Simulation summary

Formula & Symmetry & System & Functional & Remark & Result & experiment \\
\hline
ZrMo2O8 & C2/m & +1.12% shear strain between [100] and [010] & rVV10 & without LO-TO splitting & top optical phonon 955 cm⁻¹ & - \\
Ba₄Pt intermetallic & Pm3̄m, no. 221 & - & r2SCAN+D3(BJ)-ATM & - & density of states within about 0.2 eV of the Fermi level 0.746 states/eV per atom & - \\
NaLiRb₂S₂ (sodium lithium rubidium sulfide) & C2, no. 5 & - & GGA-PBEsol & - & volume 28.9 Å³ per atom & - \\
V₂Ag₃ intermetallic & I4/mmm, no. 139 & - & MACE-MPA-0 (machine-learned potential) & - & elastic constant C44 49.89 GPa; Poisson's ratio (Hill average) 0.380; longitudinal speed of sound in a polycrystal 4.061 km/s; transverse speed of sound in a polycrystal 1.784 km/s; elastic Debye temperature 236.9 K & - \\
A15 Nb3Si & Pm-3n & - & PBEsol+DMFT & - & largest lasting moment of a d shell in the paramagnet 0.171 μB; largest instantaneous moment of a d shell 1.727 μB; mass enhancement of the quasiparticles 1.116 & - \\
Mg₂ZrAu₄Ge (magnesium zirconium gold germanide) & P4/mmm, no. 123 & - & SevenNet-0 (machine-learned potential) & - & bulk modulus 109 GPa & - \\
SSc₂Se₂ & Immm, no. 71 & - & GGA-PBEsol & - & bulk modulus 55 GPa & - \\
YLuNb₂O₈ (yttrium lutetium niobium oxide) & I4̄, no. 82 & - & GGA-PBEsol & - & energy of formation -3.27 eV per atom & - \\
tellurium trioxide & Pnna, no. 52 & - & DFT-LDA & - & theoretical band gap 1.56 eV & TeO3 (VF3-type rhombohedral (phase I, beta-TeO3), R-3c): band gap 3.25 eV (powder) \\
NaLiZnSe₂ (sodium lithium zinc selenide) & P3m1, no. 156 & - & r²SCAN & - & volume 20.9 Å³ per atom & - \\
AgLaO₂ (silver lanthanum oxide) & P6₃/mmc, no. 194 & - & HSE & - & theoretical smallest direct gap 3.236 eV & - \\
SnO & Pmn21 & +2% biaxial strain in the (001) plane, other dimensions held & r2SCAN+rVV10 & without LO-TO splitting & top optical phonon 530 cm⁻¹ & - \\
ZrIrCuZn intermetallic & I4̄m2, no. 119 & at the lattice parameters of ZrIrPtZn & BEEF-vdW & - & density of states within about 0.2 eV of the Fermi level 0.637 states/eV per atom; mean Fermi velocity 2.975 10⁵ m/s & - \\
PtS₃Se₃Sn₂ & P3m1, no. 156 & - & r2SCAN+rVV10 & - & mean electron mass 0.41 electron masses & - \\
chalcopyrite MgSiN2 & I-42d & - & HSE06+BSE & - & refractive index at 589 nm with excitons 2.156 & - \\
WNbGe2Si2 & Cm & - & SCAN & doubtful: it includes the strain energy of another functional's geometry & energy of formation -0.24 eV per atom & - \\
PtAu5 & Cmmm & - & EAM (force field) & - & lowest optical phonon at the zone centre (negative if imaginary) 65.09 cm⁻¹ & - \\
sodium ozonide & P2₁, no. 4 & +0.5% uniaxial strain parallel to [001] & r²SCAN & - & lowest optical phonon at the zone centre (negative if imaginary) 81.75 cm⁻¹ & - \\
H₂Lu₂SeTe & P6̄m2, no. 187 & superlattice with 2/2 periodicity & HISS & - & theoretical band gap 2.38 eV & - \\
ordered Pt₂Ge₀.₅Si₀.₅ & P4/mmm, no. 123 & - & HSE & - & density of states within about 0.2 eV of the Fermi level 0.202 states/eV per atom; shear modulus (Hill average) 72.16 GPa; Young's modulus (Hill average) 194.5 GPa; elastic constant C11 299.7 GPa; elastic constant C12 214.0 GPa; elastic constant C13 159.9 GPa & - \\
Mo₃Al₅ intermetallic & Cmmm, no. 65 & - & HSE & - & theoretical band gap 0.00 eV & - \\
Pb3Sn3S2Se4 & P-3m1 & - & SG4 & without LO-TO splitting & top optical phonon 226 cm⁻¹ & - \\
LiNbO3-type magnesium metatitanate & R3c, no. 161 & - & TPSS & - & mean electron mass 1.82 electron masses & - \\
CsScSe₂ (cesium scandium selenide) & R3̄m, no. 166 & - & r²SCAN & - & volume 29.4 Å³ per atom & - \\
BaCaSn₂Te₄ (barium calcium tin telluride) & P2/m, no. 10 & - & HSE & - & theoretical band gap 1.52 eV & - \\
Br₃Cl₃Cs₂Pb₂ & Cm, no. 8 & - & HSE & - & highest zone-centre vibration of the computed cell 183.7 cm⁻¹; energy of mixing from CsPbBr3 and CsPbCl3 in the Cmcm structure 3.024 meV/atom & - \\
CdPb₃STe₃ & Amm2, no. 38 & - & WC & - & theoretical smallest direct gap 0.643 eV & - \\
PdAlSn intermetallic & F4̄3m, no. 216 & - & SCAN+rVV10 & doubtful: it includes the strain energy of another functional's geometry & energy of mixing from PdAl2 and PdSn2 in the Fm-3m structure -15.18 meV/atom & - \\
Al₃PSb₂ & P3m1, no. 156 & +0.8% uniaxial strain parallel to [0001] & LC-ωPBE & - & theoretical band gap 5.44 eV & - \\
Cs2KZrOH5 & I4mm & +1% uniaxial strain along [100] & r²SCAN & - & energy relative to the unstrained cell 0.196 meV/atom; uniaxial stress, positive in tension 0.299 GPa & - \\
AgCdAlS₃ (silver cadmium aluminum sulfide) & Cm, no. 8 & - & HSE & without LO-TO splitting & top optical phonon 477 cm⁻¹ & - \\
YAlN₂ (yttrium aluminum nitride) & P3m1, no. 156 & - & GGA-PBEsol & - & static permittivity 12.4 & - \\